Computed values

MgHg$_{3}$Se$_{4}$ (#215), (210) slab by r²SCAN+rVV10 => surface energy γ 0.37 J/m2
Bi2TiO5 (Cmc21) by G0W0 with spin-orbit coupling => calculated energy band gap 4.11 eV
HfCl2 (P63/mmc), temperature: 300 by HSE06+D3 => largest principal value of the lattice thermal conductivity tensor at room temperature (HSE06, phonon BTE) 74.80 W/(m K), mean phonon thermal conductivity κ$_{ph}$ at room temperature for isotopically pure material (Boltzmann transport, HSE06) 55.89 W/(m K), four-phonon scattering fraction for heat-carrying phonons at room temperature (BTE, HSE06) 6.4 %, Λ at κ$_{cum}$/κ$_{L}$ = 0.5 (HSE06 phonon BTE, 300 K) 164.7 nm, lattice thermal conductivity along the a axis at room temperature from the Boltzmann transport equation with HSE06 74.80 W/(m K), lattice contribution to the thermal conductivity along b at room temperature (Boltzmann transport, HSE06 hybrid functional) 74.80 W/(m K)
Y$_{6}$Al$_{2}$O (#225), spin-orbit: if heavy by r²SCAN with the coupling to phonons => Sommerfeld constant from r2SCAN with any spin-orbit coupling correction included 23.12 mJ/(mol K²)
IrPTe (#29) by HSE06 => magnetic moment per atom 0.00 μB per atom
La$_{2}$YGa$_{2}$Al$_{3}$O$_{12}$ (#142), temperature: 300 by r2SCAN => c-axis phonon thermal conductivity κ$_{ph}$ at room temperature (Boltzmann transport equation, r²SCAN meta-GGA) 7.51 W/(m K)
Ag$_{2}$PdO$_{2}$ (#71) by HSE06+D3 => average volume per atom 13.2 A^3/atom [expt.: volume 13.56 Å³/atom (diffraction)]
PbYBiZrO$_{6}$ (#1) by HSE06 => calculated energy band gap 3.05 eV
V$_{2}$Te$_{3}$I$_{4}$ (#164) by r²SCAN+D4 (remark: the magnetic order is undecided) => largest local moment 2.70 Bohr magnetons, saturation magnetization 0.23 T, min(E$_{non}$-FM) − E$_{FM}$ 0.0 meV per magnetic atom
Cu$_{2}$MnS$_{2}$ (#5), temperature: 300 by Boltzmann equation in PET-OMat, on a structure that the potential relaxed and DFT didn't => mean frequency-normalised phonon linewidth at room temperature from MLIP-based Boltzmann transport 6.33 %, relative coherence contribution to the lattice thermal conductivity at room temperature (BTE, machine-learned potential) 21.16 %, four-phonon scattering fraction for heat-carrying phonons at room temperature (BTE, MLIP) 16.5 %, MLIP-BTE mean free path Λ$_{50}$ at 50% thermal conductivity accumulation at room temperature 18.8 nm
Cs2SiP2 (Ibam) by r2SCAN => G-modulus 9 GPa, Young's modulus (Y) 22 GPa
O3-nickel(IV) oxide, gap: G0W0, wavelength: 365, period: 100, width: 30, height: 150 by r²SCAN+U with the gap of G0W0 from r²SCAN, with independent particles => thin-film refractive index (n) at λ = 365 nm 3.90, imaginary refractive index k of the film at 365 nm 2.30
WSe$_{2}$ (tungsten(IV) selenide) (#187) by r²SCAN with independent particles and HSE06's gap, at 589 nm => Δn at 589 nm (for hν < direct E$_{g}$) 1.181, sub-direct-gap refractive index n(589 nm) 3.91
Sr$_{2}$LaNbN$_{4}$ (#114) by r2SCAN => density 5.56 g/cm³, formation energy ΔE$_{cp}$ relative to the most competing phases 250 meV per atom, cohesive energy (E$_{coh}$) 5.24 eV atom⁻¹
Ni$_{4}$O$_{3}$(O$_{2}$) (#166) by r²SCAN+U => largest local moment 1.66 Bohr magnetons, saturation magnetization 0.00 T, min(E$_{non}$-FM) − E$_{FM}$ -85.3 meV per magnetic atom
MgZr$_{2}$Ge$_{2}$B$_{2}$O$_{12}$ (#5), temperature: 300 by Boltzmann equation in PET-MAD, on a structure that the potential relaxed and DFT didn't => relative coherence contribution to the lattice thermal conductivity at room temperature (BTE, machine-learned potential) 6.52 %, four-phonon scattering fraction for heat-carrying phonons at room temperature (BTE, MLIP) 2.7 %, MLIP-BTE mean free path Λ$_{50}$ at 50% thermal conductivity accumulation at room temperature 32.4 nm, lattice thermal conductivity along the a axis at room temperature from the Boltzmann transport equation with a machine learning interatomic potential 6.88 W/(m K), κ$_{ph}$,b (300 K, MLIP + BTE) 6.15 W/(m K), lattice thermal conductivity κ$_{L}$ in the c direction at room temperature from the phonon BTE with a machine learning interatomic potential 6.63 W/(m K)